Calculated properties

Q: What does DFT-LDA give for Ba2BiTaO6 (P4/mmm) (remark: doubtful: it includes the strain energy of another functional's geometry)?
A: The ΔE_f is -2.8 eV per atom.

Task: estimate the MACE-MPA-0 (machine-learned potential) result for SnSi₂ (C2/m) (+1% uniaxial deformation along [001]).
Answer: V/N 25 Å³/atom

Q: What does DFT-LDA give for gray selenium (Se) (remark: doubtful: the gap is so narrow that the bands may be inverted)?
A: The m_e* is 0.05 m_e.

Q: What does GGA-PBEsol give for MgZnSeTe (Pmm2) (biaxially strained by +1.5% in the (001) plane)?
A: The lowest zone-center optical phonon frequency (negative if imaginary) is 55.83 cm⁻¹.

Task: estimate the RPBE result for In2Ga2SeTe3 (Fmm2) (+3% biaxial strain in the (100) plane) (remark: doubtful).
Answer: m_e* 0.21 m_e

Task: estimate the GGA-PBE result for Zn₃SSe₂ (P3m1).
Answer: lowest zone-center optical phonon frequency (negative if imaginary) 51.57 cm⁻¹

Q: What does MACE-MPA-0 (machine-learned potential) give for ordered HgS₀.₆Se₀.₄ (R3m)?
A: The bulk elastic modulus is 44 GPa.

Task: estimate the SevenNet-l3i5 (machine-learned potential) result for Co2Ni3Si10 (R-3m).
Answer: ΔE_f -0.4 eV per atom

Task: estimate the GGA-PBE result for wurtzite AlP (P63mc) (remark: without LO-TO splitting).
Answer: highest Γ-point phonon frequency 425 cm⁻¹

Task: estimate the PW91 result for Fe₄CoPdNi₂ (P4/mmm).
Answer: DOS within ~0.2 eV of E_F 1.162 states/eV per atom, spin polarization near the Fermi level -76.88 % and max. atomic spin moment m_s 2.832 Bohr magnetons

Q: What does r²SCAN give for IrCu2 (I4/mmm)?
A: The DOS within ~0.2 eV of E_F is 0.820 states/eV per atom and the mean carrier speed at the Fermi energy is 3.978 10⁵ m/s.

Task: estimate the GGA-PBE result for Hf₂ZrNbO₈ (R3m) (remark: doubtful: it includes the strain energy of another functional's geometry).
Answer: ΔE_f -3.1 eV per atom

Q: What does PET-OMAD-S (machine-learned potential) give for ordered ZnS₀.₅Se₀.₅ (Cm)?
A: The V/N is 21 Å³/atom.

Q: What does MACE-MPA-0 (machine-learned potential) give for AuPdIn8 (C222)?
A: The ΔE_f is -0.2 eV per atom.

Q: What does EAM (force field) give for Fe₂Pt₃Ni₃ (Pmmm)?
A: The lowest zone-center optical phonon frequency (negative if imaginary) is 90.63 cm⁻¹.

Q: What does GW (G₀W₀@PBE) give for rock-salt lithium chloride?
A: The calculated lowest direct band-gap energy E_dir is 8.973 eV.
When LiCl (Fm-3m) is measured, the optical gap is 8.6 eV (lowest absorption peak).